Mg2InPSe2 in P3m1
functional: r2SCAN+rVV10
modulus of elasticity in shear: 21 GPa
Young's modulus: 57 GPa

Ni3InGeSi in P-6m2, spin-orbit: if heavy
functional: DFT (r2SCAN)
r2SCAN resistivity of a square wire of width 8 nm at 300 K, including any spin-orbit correction: 13.0 micro-ohm cm

NaNbO3 in R3c
functional: DFT (PBEsol)
magnetic moment: 0.00 μB per atom

PdBe5 in F-43m, spin-orbit: if heavy
functional: DFT (r2SCAN)
phonon-limited resistivity at 300 K along the most conductive direction (r2SCAN, with any spin-orbit correction): 23.68 micro-ohm cm
ratio of worst-direction to best-direction resistivity in r2SCAN, after any SOC correction: 1.00
electrical resistivity due to phonon scattering at 77 K in the Ziman approximation, using r2SCAN with any correction for spin-orbit interaction: 1.62 micro-ohm cm
temperature coefficient of the phonon-limited resistivity at 300 K: 0.484 % per K
Drude momentum relaxation time of electrons at 300 K in r2SCAN, with any spin-orbit coupling correction included: 19.5 fs
bare plasma frequency from the r2SCAN functional, after any correction for spin-orbit effects: 3.26 eV

LuPdCu3Sn in R3m
functional: DFT (r2SCAN)
volume per atom: 15.7 Å³ per atom

Fe4AlSi3 in P4/mmm
functional: DFT (r2SCAN)
volume per atom: 10.4 Å³ per atom

beta-Y2Si2O7 in C2/m
functional: r2SCAN, quasi-harmonic to first order
average linear CTE at 300 K (r2SCAN): 1.7 ppm/K
mean linear CTE (300–1000 K, r2SCAN): 2.9 ppm/K
r2SCAN Grüneisen parameter γ at 300 K: 0.34
constant-volume thermal pressure coefficient at 300 K from the r2SCAN functional: 0.74 MPa/K
measured: linear thermal expansion coefficient 4 10⁻⁶/K (powder, 293.15 to 1473.15 K, high-temperature X-ray diffraction)

V2F5 in C2/c
functional: DFT (r2SCAN)
modulus of elasticity in shear: 36 GPa
Young's modulus: 92 GPa

RbLuF4 in P21/m
functional: DFT (r2SCAN)
modulus of elasticity in shear: 15 GPa
Young's modulus: 40 GPa

ErMn4Fe2Sn6 in Cmm2, (010)-oriented surface
functional: DFT (r2SCAN)
E_surf: 0.99 J/m²

Sc3Ir in Cmcm
functional: DFT (r2SCAN)
transport spin polarisation Pt (negative for minority spin): 0.00 %
smallest principal plasma frequency: 1.72 eV
ωp (maximum over directions): 3.31 eV
resistivity–MFP product: 19.0 10⁻¹⁶ Ω m²
ρ0λ along the optimal transport axis: 11.7 10⁻¹⁶ Ω m²
worst-axis ρλ product: 41.1 10⁻¹⁶ Ω m²

Li4CuAgSb2 in P-4m2
functional: DFT (r2SCAN)
magnetic moment: 0.00 μB per atom

CaCdSi in F-43m, temperature: 300
functional: r2SCAN+rVV10
r2SCAN BTE lattice thermal conductivity along c at 300 K: 4.38 W m⁻¹ K⁻¹

K2C8(BH4) in R3m
functional: DFT (PBEsol)
modulus of elasticity in shear: 48 GPa
Young's modulus: 117 GPa

OsIr in Pmma
functional: DFT (r2SCAN)
formation energy per atom: 0.03 eV atom⁻¹

Ta4N5 in I4/m, (310)-oriented surface
functional: DFT (r2SCAN)
E_surf: 1.56 J/m²